With r²SCAN+rVV10, we obtain for Cu₂GeMgSe₄ (Pmn2₁, no. 31) a V/N of 22 A^3/atom.
With r²SCAN+D3, we obtain for behoite (beryllium hydroxide) a V/N of 7 A^3/atom. Experiment gives Be(OH)2 (P212121) a volume of 7.39 Å³/atom (245 K, diffraction).
Calculations on ClF₃GeRb (Cm, no. 8) with r²SCAN yield a V/N of 20 A^3/atom.
Calculations on Cu4TeS3 (P-43m) with r²SCAN+rVV10 yield a V/N of 19 A^3/atom.
With r²SCAN+rVV10, we obtain for wurtzite-derived Mg₂N₃Sb a V/N of 13 A^3/atom.
Calculations on BeSiTi (P6₃/mmc, no. 194) with r²SCAN yield a V/N of 13 A^3/atom.
With r²SCAN, we obtain for scandium metaphosphate (R3, no. 146) a V/N of 18 A^3/atom. Experimentally, ScP3O9 (I-43d) has a volume of 14.24 Å³/atom (diffraction).
With r²SCAN, we obtain for Zr3Ti3RuBi2 (P-62m) a V/N of 21 A^3/atom.
With r²SCAN+rVV10, we obtain for Sb₂Se₆SnTl₂ (P3̄, no. 147) a V/N of 30 A^3/atom.
Calculations on NiPdSi2 (Pmc21) with r²SCAN yield a V/N of 13 A^3/atom.
With r²SCAN, we obtain for BF₆Lu (Pnma, no. 62) a V/N of 13 A^3/atom.
With r²SCAN, we obtain for CeFeSi₂ (P2₁/m, no. 11) (spin-unpolarized) a V/N of 17 A^3/atom.
Calculations on AuCuMn₃ (I4mm, no. 107) with r²SCAN yield a V/N of 15 A^3/atom.
With r²SCAN, we obtain for Zn3WN4 (I-42m) a V/N of 12 A^3/atom.
Calculations on BiGaO3 (Cm) with r²SCAN yield a V/N of 13 A^3/atom.
With r²SCAN, we obtain for Ag₂MgSb (Cmcm, no. 63) a V/N of 21 A^3/atom.
With r²SCAN, we obtain for AlSrZn₄ (Cmmm, no. 65) a V/N of 19 A^3/atom.
With r²SCAN, we obtain for CaInPd (Pnma, no. 62) a V/N of 23 A^3/atom.
Calculations on As₂Cu₃NaNi (R3m, no. 160) with r²SCAN yield a V/N of 16 A^3/atom.
Calculations on HgNaSb (Pnma, no. 62) with r²SCAN+rVV10 yield a V/N of 30 A^3/atom.
Calculations on CaF₆U (Amm2, no. 38) with r²SCAN+U yield a V/N of 13 A^3/atom.
With HSE, we obtain for CLiN₃Si (P3m1, no. 156) a V/N of 10 A^3/atom.
With r²SCAN, we obtain for corundum-type Mg₄O₉Ta₂ a V/N of 11 A^3/atom. Measurements on it find a volume of 10.82 Å³/atom (diffraction).
Calculations on CeIrPt4Si (P4/mmm) with r²SCAN yield a V/N of 17 A^3/atom.
Calculations on Cl₄PbTe (I4/m, no. 87) with r²SCAN+rVV10 yield a V/N of 29 A^3/atom.
With r²SCAN+rVV10, we obtain for O₂Tl₅Y₂ (I4/mmm, no. 139) a V/N of 23 A^3/atom.
Calculations on gold monoiodide (P6̄m2, no. 187) with r²SCAN yield a V/N of 40 A^3/atom. In experiments on AuI (P42/ncm), the volume is 32.48 Å³/atom (diffraction).
Calculations on Cs3Ge2Cl7 (I4/mmm) with r²SCAN+rVV10 yield a V/N of 31 A^3/atom.
With r²SCAN, we obtain for molybdenum mononitride (I4₁md, no. 109) (spin-unpolarized) a V/N of 10 A^3/atom. As measured, MoN (P63mc) has a volume of 10.01 Å³/atom (diffraction).
Calculations on O₃YbZr (R3c, no. 161) with r²SCAN yield a V/N of 13 A^3/atom.
With r²SCAN+rVV10, we obtain for La3Tl5 (Cmcm) a V/N of 30 A^3/atom.
With rev-vdW-DF2, we obtain for LiBrO₃·H₂O (P1, no. 1) a V/N of 12 A^3/atom.